First-principles data

CaMg2Sb2 (space group P-3m1) / r2SCAN meta-GGA / orientation-averaged phonon thermal conductivity at 300 K: 5.465 W/m·K / lattice thermal conductivity perpendicular to the c axis at 300 K: 5.671 W/m·K / lattice thermal conductivity κ_L along c at 300 K: 5.054 W/m·K / Tr(κ_L)/3 at 300 K with zero isotopic mass variance: 5.537 W/m·K; vs experimental value: thermal conductivity = 4.55 W/(m K) (polycrystal, 295 K, laser flash)
CuAu-ordered AlGaN₂, superlattice, 1/1 stacking / DFT (PBEsol) / orientation-averaged phonon thermal conductivity at 300 K: 135.7 W/m·K / lattice thermal conductivity perpendicular to the c axis at 300 K: 150.7 W/m·K / Tr(κ_L)/3 at 300 K with zero isotopic mass variance: 144.9 W/m·K
In₂GaN₃ (indium gallium nitride) (space group I-4m2) / PET-OMat-S (machine-learned potential) / orientation-averaged phonon thermal conductivity at 300 K: 66.35 W/m·K / lattice thermal conductivity perpendicular to the c axis at 300 K: 73.25 W/m·K / lattice thermal conductivity κ_L along c at 300 K: 52.55 W/m·K / Tr(κ_L)/3 at 300 K with zero isotopic mass variance: 68.90 W/m·K
ZnAl₂Se₄ (zinc aluminum selenide) (space group P-42m) / PET-OMAD-S (machine-learned potential) / orientation-averaged phonon thermal conductivity at 300 K: 9.415 W/m·K / lattice thermal conductivity perpendicular to the c axis at 300 K: 10.36 W/m·K / lattice thermal conductivity κ_L along c at 300 K: 7.526 W/m·K / Tr(κ_L)/3 at 300 K with zero isotopic mass variance: 9.861 W/m·K